Calculated properties

RuCo$_3$Al$_4$ (P4/mmm) was studied in DFT-PBEsol, where its min. optical phonon freq. at Γ (imag. as negative) equals 119.0 cm-1.
InAl$_2$PAs$_2$ (P3m1) was studied in GFN1-xTB (tight binding), where its volume equals 23 Å³/atom.
Within hybrid DFT (HSE06), cubic CsO$_4$Cl (remark: without LO-TO splitting) is found to have a maximum zone-center phonon frequency (no LO-TO splitting) of 1111 cm-1.
CrWCl$_6$ (R$\bar{3}$) was studied in DFT (r2SCAN) (remark: not the ground state; doubtful: it includes the strain energy of another functional's geometry), where its E$_f$ equals -1.0 eV atom⁻¹.
Pb$_2$HgSnS$_4$ (Pmm2) was studied in SevenNet-l3i5 (machine-learned potential), where its volume equals 25 Å³/atom.
Zn$_4$SSe$_3$ (Cm) (-1% biaxial strain in the (001) plane) was studied in hybrid DFT (HSE06), where its calculated direct band gap equals 2.578 eV.
Within DFT (LDA), Cs$_2$NbF$_4$ (I4/mmm) is found to have a volume of 18 Å³/atom.
zirconium monogermanide (ZrGe) (P6$_3$/mmc) was studied in hybrid DFT (HSE06) (remark: doubtful: it includes the strain energy of another functional's geometry), where its E$_f$ equals -0.7 eV atom⁻¹.
Within r2SCAN+rVV10, TlInPbBr$_2$I$_2$ (Cm) is found to have an E$_f$ of -1.0 eV atom⁻¹.
ScRhCuSi$_2$ (I$\bar{4}$m2) was studied in DFT-PBEsol, where its K$_0$ equals 151 GPa.
Within Tersoff (force field), GeSi3 (P-4m2) (+1.6% uniaxial strain along [100]) is found to have a volume of 21 Å³/atom.
α-ZnP2 (P43212) (-2.25% uniaxial strain along [001]) was studied in DFT (r2SCAN), where its average strain perpendicular to the loading direction equals 0.626 %.
As measured, Nb2O5 (C2/c) has a volume of 11.91 Å³/atom (diffraction). Nb2O5 (P21/m) was studied in rVV10, where its volume equals 13 Å³/atom.
ZrSi2 (Cmcm) (at 9 GPa) was studied in hybrid DFT (HSE06), where its D(E) averaged from about 0.2 eV below to about 0.2 eV above E$_F$ equals 0.180 states/eV per atom.
B2 NiMn (Pm$\bar{3}$m) (-1.6% uniaxial strain along [110]) was studied in DFT (r2SCAN), where its net magnetic moment μ equals 2.4 μB per atom.
Within DD-r2SCANH, TiGeO4 (I41/a) is found to have a calculated band gap E$_g$ of 4.7 eV.
PbCdSn$_2$Se$_4$ (P2/m) was studied in DFT (r2SCAN), where its a equals 7.304 Å, its unit cell dimension b equals 4.235 Å, its lattice parameter c equals 7.347 Å, its theoretical density equals 6.766 g/cc, its ⟨d$_{NN}$⟩ equals 2.959 Å and its angle between the a and c axes of the conventional cell equals 109.5 degrees.
VMo$_3$ (Fm$\bar{3}$m) was studied in DFT-PBEsol, where its K$_0$ equals 264 GPa.
Rb2PdF3Br (Amm2) was studied in GAM, where its E$_f$ equals -2.0 eV atom⁻¹.
Measurements on MgTe (F-43m) find a band gap of 3.67 eV (2 K). magnesium telluride (MgTe) (R3m) was studied in HISS, where its calculated direct band gap equals 3.680 eV.
GaGeSb (R$\bar{3}$m) was studied in DFT-PBEsol, where its E$_f$ equals 0.0 eV atom⁻¹.
HfZrTi$_2$S$_8$ (P3m1) (-3% uniaxial strain along [11-20]) was studied in MACE-MPA-0+D3(BJ) (machine-learned potential) (remark: without LO-TO splitting), where its maximum zone-center phonon frequency (no LO-TO splitting) equals 357 cm-1.
Within MS-PBEl, ScAg$_5$Si (P4/mmm) is found to have a volume of 18 Å³/atom.
Within r2SCAN+D3(BJ), Ca$_2$AuAs (Fm$\bar{3}$m) is found to have a volume of 23 Å³/atom.
calcium dioxide (CaO$_2$) (Immm) was studied in DFT (r2SCAN) (remark: without LO-TO splitting), where its maximum zone-center phonon frequency (no LO-TO splitting) equals 902 cm-1.
Experimentally, NbB (Cmcm) has a = 3.297, b = 8.722, c = 3.165 Å (on the paper's own axes) and a density of 7.5 g/cm³ (theoretical (X-ray) density). Within DFT (r2SCAN), CrB-type niobium monoboride is found to have an a of 3.297 Å, a unit cell dimension b of 8.745 Å, a lattice parameter c of 3.168 Å, a theoretical density of 7.542 g/cc and a ⟨d$_{NN}$⟩ of 2.147 Å.
Within DFT-PBEsol, Cu$_2$Ga$_3$ (P$\bar{3}$m1) (+0.75% uniaxial strain along [0001]) is found to have a min. optical phonon freq. at Γ (imag. as negative) of 89.40 cm-1.
Within DFT-PBEsol, InGa$_2$BP$_4$ (R3m) (-0.5% biaxial strain in the (0001) plane) is found to have an energy difference ΔE with respect to the unstrained lattice of 0.538 meV/atom and a ⟨σ$_∥$⟩ (tension positive) of -0.906 GPa.
Within DFT (LDA), ZrTiTe$_4$ (P2/m) (remark: without LO-TO splitting) is found to have a maximum zone-center phonon frequency (no LO-TO splitting) of 255 cm-1.
Ag$_2$Zn$_2$In$_2$TeSe$_5$ (P1) was studied in HISS, where its volume equals 27 Å³/atom.
Within PET-OMat-S (machine-learned potential), Ag2CdSnTe4 (I-42m) (remark: without LO-TO splitting) is found to have a maximum zone-center phonon frequency (no LO-TO splitting) of 170 cm-1.
Within hybrid DFT (HSE06), SrIr$_2$P$_2$ (P3$_2$21) is found to have a calculated direct band gap of 0.679 eV.